Calculated properties

Calculations on Y3As2P (space group Immm) with MACE-MPA-0 (machine-learned potential) yield a ΔHf of -1.6 eV atom⁻¹. Calculations on Zn₂SiGeP₄ (space group I4̄, #82) with PBE yield a ΔHf of -0.3 eV atom⁻¹. Calculations on AgAl (space group P-3m1) with PET-OMat-S (machine-learned potential) yield a ΔHf of 0.0 eV atom⁻¹. Calculations on Sc₂In (space group P6₃/mmc, #194) with LDA (remark: doubtful: it includes the strain energy of another functional's geometry) yield a ΔHf of -0.5 eV atom⁻¹. In experiments on In2O3 (Ia-3), the formation enthalpy is -221.3 kcal/mol (298 K). Calculations on In₂O₃ (space group C2/c, #15) with r²SCAN (remark: doubtful: it includes the strain energy of another functional's geometry) yield a ΔHf of -1.6 eV atom⁻¹. With MACE-MPA-0 (machine-learned potential), we obtain for Cd₂PbO₄ (space group Fd3̄m, #227) a ΔHf of -1.1 eV atom⁻¹. With PBEsol, we obtain for In₇As₆Sb (space group R3m, #160) a ΔHf of -0.2 eV atom⁻¹. Calculations on AuCuIn₈ (space group C222, #21) with PBEsol yield a ΔHf of -0.1 eV atom⁻¹. With PBE, we obtain for a sheet of Ga₆Te₅Se a ΔHf of -0.4 eV atom⁻¹. Calculations on YSc₄AlN₆ (space group C2/m, #12) with PBE yield a ΔHf of -1.7 eV atom⁻¹. As measured, HCu2PO5 (Pnnm) has a formation enthalpy of -1384 kJ/mol (powder, 298.15 K, acid-solution calorimetry in 5 N HCl). Calculations on HCu2PO5 (space group Pnnm) with PBE yield a ΔHf of -1.3 eV atom⁻¹. With PET-MAD-S 1.6 (machine-learned potential), we obtain for HfZrSe₂Te₂ (space group C2/m, #12) (remark: doubtful: it includes the strain energy of another functional's geometry) a ΔHf of -1.3 eV atom⁻¹. Calculations on Na3AlGeSe (space group Ima2) with PBEsol+D3(BJ) (remark: doubtful: it includes the strain energy of another functional's geometry) yield a ΔHf of -0.5 eV atom⁻¹. With PBE+D3, we obtain for InAl4P5 (space group R3m) (remark: doubtful: it includes the strain energy of another functional's geometry) a ΔHf of -0.5 eV atom⁻¹. With rev-vdW-DF2, we obtain for Mo2S3Se (space group P21/m) a ΔHf of -0.9 eV atom⁻¹. With PET-OMAD-S (machine-learned potential), we obtain for Mg4Te3S (space group Pm-3m) a ΔHf of -0.9 eV atom⁻¹. Calculations on RuIr3O8 (space group C2/m) with LDA yield a ΔHf of -1.3 eV atom⁻¹. With RPBE, we obtain for Si₃Ge₂Sn (space group Cm, #8) (remark: doubtful: it includes the strain energy of another functional's geometry) a ΔHf of 0.1 eV atom⁻¹. Calculations on CdZrSb₂ (space group P3m1, #156) with PET-MAD-S 1.6 (machine-learned potential) yield a ΔHf of -0.2 eV atom⁻¹. Calculations on Al₂In₂Sb₃N (space group Cmm2, #35) with MACE-MPA-0 (machine-learned potential) yield a ΔHf of -0.1 eV atom⁻¹. Calculations on WMoC2 (space group Imm2) with PET-OMAD-S (machine-learned potential) yield a ΔHf of -0.2 eV atom⁻¹. With LDA, we obtain for Al3InN2P2 (space group R3m) a ΔHf of -0.6 eV atom⁻¹. Calculations on Fe₅Co₂ (space group Fmmm, #69) with MACE-MPA-0 (machine-learned potential) yield a ΔHf of 0.0 eV atom⁻¹. Calculations on Sn₃SiO₈ (space group Immm, #71) with PBEsol yield a ΔHf of -1.9 eV atom⁻¹.